DFT results

Formula & Space group & System & Theory & Remark & Result & experimental value \\
\hline
PuIn & P4/mmm & (110) surface plane, 11.0 Å film & DFT (PBEsol) & - & net spin moment 2.8 μB/atom & - \\
TiNb4C4 & I4/m & B dopant on a C site, 1 in 16 & WC & doubtful: it includes the strain energy of another functional's geometry & substitution energy 0.3 eV & - \\
L12 Fe3Ga & - & - & HISS & - & D(E) averaged from about 0.4 eV below to about 0.4 eV above EF 0.511 states/eV per atom; electron spin polarization in an energy window around EF -55.36 %; maximum local spin moment 3.029 μB & Fe3Ga (Fm-3m): ordered moment 1.7 μB (for Fe) \\
Cd5SSeTe3 & Cm & (010) surface plane, 6.7 Å film & HISS & - & calculated minimum direct band gap 2.650 eV & - \\
Zn4Al3InN4O4 & P1 & - & DFT (PBEsol) & - & mean atomic volume 12 Å³ per atom & - \\
In2AsSb & I-42d & (110) surface plane, 13.4 Å film & HSE06 hybrid DFT & - & E_vac − E_CBM 3.9 eV & - \\
Mg2SeI2 & - & S substituting for Se in a sheet, 1 in 7 & HSE06 hybrid DFT & - & calculated widest band gap in the vicinity of the Fermi level 3.532 eV; calculated ε(lowest unoccupied) − ε(highest occupied) 3.532 eV & - \\
Mg4Ag5AuInHg & P2/m & - & GAM & - & ΔEf -0.1 eV/atom & - \\
Sc4AsS3 & I4/mmm & neutral Sc vacancy (next to 1 As and 5 S), 32-atom cell & HSEsol & - & D(E) averaged from about 0.4 eV below to about 0.4 eV above EF 0.335 states/eV per atom & - \\
Y4GaTeSe2 & P2/m & neutral Se-on-Ga antisite, 32-atom cell, from the pure elements & DFT (PBEsol) & - & formation enthalpy -2.5 eV & - \\
Sc4BiAsSe2 & P2/m & S dopant on a Se site (site 2 of 2), 1 in 8 & MS-B86bl & doubtful: it includes the strain energy of another functional's geometry & substitution energy -0.5 eV & - \\
CuHgSI & Pna21 & (100) surface plane, 10.6 Å film & DFT-LDA & - & ionization potential (IP) 5.4 eV & - \\
RbLaSe2 & R-3m & (11-20) surface plane, 13.2 Å film & HSE06 hybrid DFT & - & calculated Eg 2.8 eV & - \\
Ti4Nb4Si5Ge3 & Pm & Pb substituting for Si (site 3 of 5), 1 in 10 & MS-B86bl & - & D(E) averaged from about 0.4 eV below to about 0.4 eV above EF 0.530 states/eV per atom & - \\
Cs2K2CdP2 & R-3m & neutral Cs-on-K antisite, 49-atom cell & HSE06 hybrid DFT & - & calculated widest band gap in the vicinity of the Fermi level 1.335 eV; calculated ε(lowest unoccupied) − ε(highest occupied) 1.335 eV & - \\
ZrGaSe & P4/nmm & (100) surface plane, 3.7 Å film & r2SCAN meta-GGA & - & D(E) averaged from about 0.2 eV below to about 0.2 eV above EF 0.463 states/eV per atom & - \\
Tl3NbO4 & Imm2 & Hg dopant on a Tl site (3-fold site), 1 in 12 & r2SCAN meta-GGA & - & total magnetic moment per cell 1 μB; maximum local spin moment 0.186 μB & - \\
VNbO4 & Pmma & neutral O interstitial, 24-atom cell, from the pure elements & HSE06 hybrid DFT & doubtful: it includes the strain energy of another functional's geometry & formation enthalpy -1.2 eV & - \\
Zr2TiAl3 & P63/mmc & neutral Al-on-Zr antisite, 36-atom cell & HSE06 hybrid DFT & - & D(E) averaged from about 0.4 eV below to about 0.4 eV above EF 0.582 states/eV per atom & - \\
RhIn2S4 & Imma & neutral missing In atom (4-fold site), 28-atom cell & MS-B86bl & - & D(E) averaged from about 0.4 eV below to about 0.4 eV above EF 0.137 states/eV per atom & - \\
Ti2Zr2MoC5 & R3m & neutral missing C atom (site 5 of 5), 40-atom cell & HSEsol & doubtful: the average over energy may be far from the value at the Fermi level itself, and can even change the other way & D(E) averaged from about 0.4 eV below to about 0.4 eV above EF 0.192 states/eV per atom & - \\
6H-Ba4Ta2O9 & P63/m & Ru dopant on a Ta site, 1 in 4 & r²SCAN+D3(BJ) & - & total magnetic moment per cell 3 μB; maximum local spin moment 1.646 μB & - \\
Al2C & P63/mmc & Zn dopant on an Al site, 1 in 36 & r2SCAN meta-GGA & - & D(E) averaged from about 0.4 eV below to about 0.4 eV above EF 0.078 states/eV per atom & - \\
Ti8ZnSb2 & P-1 & neutral missing Ti atom (site 3 of 4), 33-atom cell & MS-PBEl & doubtful: the average over energy may be far from the value at the Fermi level itself, and can even change the other way & D(E) averaged from about 0.4 eV below to about 0.4 eV above EF 1.108 states/eV per atom & - \\